We ran LDA on a neutral Ti vacancy in tetragonal STO (30-atom simulation cell, with respect to the elemental phases) (remark: doubtful: it includes the strain energy of another functional's geometry) and found that its energy of formation is 15.71 eV. We ran r²SCAN on a Sn-for-Si substitution (site 2 of 2) in orthorhombic TaTi3Si4 (tantalum titanium silicide) in Pmmm, no. 47 (25% Sn substitution) and found that its D(E) averaged from about 0.4 eV below to about 0.4 eV above EF is 0.555 states/eV per atom. We ran PBE+D3(BJ) on a nanosheet of Janus PtSSe (3-layer) and found that its cleaving energy is 0.74 J/m2. We ran revPBE on the (11-20) surface of NiAs-type CrSb in P63/mmc (8.0 Å film) and found that its work function is 4.35 eV. We ran LDA on a nanosheet of monoclinic ZrVSe2Te2 in Pm, no. 6 (2-layer) and found that its D(E) averaged from about 0.2 eV below to about 0.2 eV above EF is 0.608 states/eV per atom, its DOS spin polarization near EF is 53.64 % and its highest spin magnetic moment among all atomic sites is 1.058 μB. We ran PBEsol on a (11-20) slab of rhombohedral GeSi3C3Sn in R3m, no. 160 (film 8.4 angstroms in thickness) (remark: doubtful: the gap is so narrow that the bands may be crossed or inverted) and found that its calculated lowest direct bandgap is 0.147 eV. We ran r²SCAN on a Cd-for-Mg substitution (site 6 of 7) in orthorhombic Mg10InAs (magnesium indium arsenide) in Amm2, no. 38 (10% Cd substitution) and found that its D(E) averaged from about 0.4 eV below to about 0.4 eV above EF is 0.369 states/eV per atom. When monoclinic Si3GeC2 in P21, no. 4 is calculated with PBEsol, the mean interatomic distance between carbon and its 4 nearest neighbouring atoms is 1.960 Å. When tetragonal Na2Ti2Sb2O in I4/mmm, no. 139 is calculated with vdW-DF-C09, the D(E) averaged from about 0.4 eV below to about 0.4 eV above EF is 0.482 states/eV per atom. When orthorhombic SrZrO3 (SZO) in Imma, no. 74 is calculated with PBEsol (remark: doubtful: it includes the strain energy of another functional's geometry), the heat of formation is -3.41 eV per atom. In the lab, SrZrO3 (Pnma) shows a formation enthalpy of -1767.3 kJ/mol (298 K). We ran HSE06 on a (110) slab of roquesite (copper indium sulfide) (film 5.8 angstroms in thickness) and found that its ionization potential is 5.94 eV. Measurements on CuInS2 (I-42d) find an ionisation energy of 5.05 eV. When a B-for-C substitution in Nb2AlC MAX phase in P63/mmc, no. 194 (1/8 substitution) is calculated with PBEsol, the unit cell dimension a is 3.096 Å, the c is 13.87 Å, the mean dopant–neighbour distance over the 6 closest atoms is 2.199 Å and the ΔV_atom/V_atom is 0.568 %. We ran PBE+D3(BJ) on a sheet of Sn2TeS2Se in Cm (2 layers) and found that its D(E) averaged from about 0.2 eV below to about 0.2 eV above EF is 0.127 states/eV per atom. We ran PBEsol on a slab cut parallel to the (100) plane of Ti2SiGe (slab thickness of about 7 Å, indexed in the ordered cell, Ti atoms nearest the surface replaced with Pt) and found that its D(E) averaged from about 0.2 eV below to about 0.2 eV above EF is 0.709 states/eV per atom. When neutral antisite Ge on the Sb sublattice in trigonal Ge2SbGaTe5 in P3m1, no. 156 (36-atom simulation cell, with respect to the elemental phases) is calculated with PET-OMat-S (machine-learned potential) (remark: doubtful: it includes the strain energy of another functional's geometry), the energy of formation is 0.22 eV. When a (100) slab of monoclinic Mg3Zn2HgO6 (magnesium zinc mercury oxide) in C2, no. 5 (film 14.7 angstroms in thickness) is calculated with r²SCAN+SOC, the electron affinity is 4.52 eV. When monoclinic Al2Ga2NAs3 in C2, no. 5 is calculated with PBE, the reciprocal of the direction-averaged inverse hole effective mass is 0.124 m0 and the formation energy referenced to the I-42m phases of Ga4NAs3 and Al4NAs3 is -1.486 meV atom⁻¹. When a (010) slab of orthorhombic zinc germanium nitride (film 9.6 angstroms in thickness) is calculated with PBE (remark: doubtful: it includes the strain energy of another functional's geometry), the specific surface energy is 1.64 J/m2. When the (001) surface of Ruddlesden-Popper Ba2PbO4 in I4/mmm (19.9 Å film) is calculated with PBEsol, the electron affinity is 2.62 eV. We ran PBE on the (11-20) surface of Cd2SSe in P3m1 (6.4 Å film) and found that its specific surface energy is 0.29 J/m2. When trigonal TiS2 (titanium disulfide) in P-3m1, no. 164 is calculated with PBE+D3(BJ), the heat of formation is -1.43 eV per atom. As measured, it has a formation enthalpy of -407.1 kJ/mol (hexagonal, 298 K). We ran PBEsol on neutral antisite Sn on the Si sublattice in orthorhombic SnSiO4 in Cmmm, no. 65 (24-atom supercell at +1.5% (010) epitaxial strain, {110} in tetragonal indexing) and found that its calculated largest spacing between adjacent energy levels near the Fermi level is 1.875 eV and its calculated energy separation between the highest filled and lowest empty states is 1.875 eV. When a (11-20) slab of trigonal CdHgSeTe in P3m1, no. 156 (film 11.4 angstroms in thickness) is calculated with PET-MAD-S 1.6 (machine-learned potential), the specific surface energy is 0.20 J/m2. We ran PBEsol on VFe in Pm-3m and found that its D(E) averaged from about 0.2 eV below to about 0.2 eV above EF is 1.323 states/eV per atom, its average Fermi velocity is 2.797 10⁵ m/s, its DOS spin polarization near EF is 60.94 % and its highest spin magnetic moment among all atomic sites is 0.981 μB. As measured, VFe (Pm-3m) has an ordered moment of 0.9 μB (for Fe, ordered alloy, sublattice average, slight atomic disorder, neutron diffraction). When a neutral Fe-on-Bi antisite in rhombohedral BiFeO3 in R3c (30-atom cell) is calculated with HSEsol, the calculated largest spacing between adjacent energy levels near the Fermi level is 2.484 eV, the calculated energy separation between the highest filled and lowest empty states is 2.484 eV, the net μ_spin per cell is 5 μB and the highest spin magnetic moment among all atomic sites is 4.194 μB. When a (0001) film of TaGe2 (about 9 Å thick) is calculated with BLYP, the calculated electronic band gap is 0.00 eV. We ran PBE on cubic tin(II) telluride (remark: doubtful: it includes the strain energy of another functional's geometry) and found that its heat of formation is -0.27 eV per atom. Experiment gives it a formation enthalpy of -60.67 kJ/mol (298 K, mass spectrometry of the vapour). We ran PBE on monoclinic intermetallic PdNi in C2/m, no. 12 and found that its D(E) averaged from about 0.4 eV below to about 0.4 eV above EF is 1.418 states/eV per atom, its DOS spin polarization near EF is -64.04 % and its highest spin magnetic moment among all atomic sites is 0.804 μB. We ran PBE+D3(BJ) on Sn substituting for In (site 1 of 3) in In3GaSe4 in Pm (16.7% Sn) and found that its unit cell dimension a is 6.854 Å, its b is 3.976 Å, its c is 8.627 Å, its mean dopant–neighbour distance over the 4 closest atoms is 2.731 Å and its ΔV_atom/V_atom is 0.832 %. When Ag substituting for Au in YAuZn4 in P6/mmm (25% Ag) is calculated with WC, the D(E) averaged from about 0.4 eV below to about 0.4 eV above EF is 0.425 states/eV per atom. When a (0001) slab of hexagonal Hf3Sb (hafnium antimonide) in P63/mmc, no. 194 (film 10.3 angstroms in thickness) is calculated with PBE, the specific surface energy is 1.11 J/m2. When the (100) surface of CsSrBr3 in Pnma (4.2 Å film) is calculated with PBEsol, the specific surface energy is 0.23 J/m2.